BCLa<sub>2</sub>Rh<sub>6</sub> (Fm-3m, no. 225), at the lattice parameters of Sm<sub>2</sub>Rh<sub>6</sub>BC by MACE-MPA-0 (machine-learned potential) (remark: without LO-TO splitting) -> top zone-centre optical mode 526 cm-1
Ag<sub>2</sub>Cl<sub>6</sub>InK (R-3, no. 148) by PBEsol (remark: without LO-TO splitting) -> top zone-centre optical mode 258 cm-1
In<sub>2</sub>MgN<sub>4</sub>Sn (I-42m, no. 121), at the lattice parameters of MgGa<sub>2</sub>SnN<sub>4</sub> by PET-OMat-S (machine-learned potential) (remark: without LO-TO splitting) -> top zone-centre optical mode 715 cm-1
MgZnAsI (R-3m) by rVV10 (remark: without LO-TO splitting) -> top zone-centre optical mode 269 cm-1
ILi (P-3m1, no. 164), uniaxial [1-100] strain of -1% by rVV10 (remark: without LO-TO splitting) -> top zone-centre optical mode 292 cm-1 [measured: ILi (Fm-3m): highest zone-centre phonon 144 cm⁻¹ (film, far-infrared transmission)]
BaSr2CaSe4 (Cmmm), +1.5% biaxial strain in the (010) plane by PBEsol (remark: without LO-TO splitting) -> top zone-centre optical mode 188 cm-1
MgCu4Sn (F-43m), +2% biaxial strain in the (001) plane by r²SCAN (remark: without LO-TO splitting) -> top zone-centre optical mode 296 cm-1
Al<sub>3</sub>CoRe<sub>2</sub> (P4/mmm, no. 123) by r²SCAN (remark: without LO-TO splitting) -> top zone-centre optical mode 392 cm-1
Au<sub>2</sub>In<sub>5</sub>Sr (C2/m, no. 12) by PBEsol (remark: without LO-TO splitting) -> top zone-centre optical mode 165 cm-1
Cu<sub>5</sub>Rh (R32, no. 155) by PET-OMAD-S (machine-learned potential) (remark: without LO-TO splitting) -> top zone-centre optical mode 264 cm-1
SnSiGe2 (P3m1) by PET-OMat-S (machine-learned potential) (remark: without LO-TO splitting) -> top zone-centre optical mode 371 cm-1
AsBSi<sub>2</sub> (I-42d, no. 122) by PBEsol (remark: without LO-TO splitting) -> top zone-centre optical mode 743 cm-1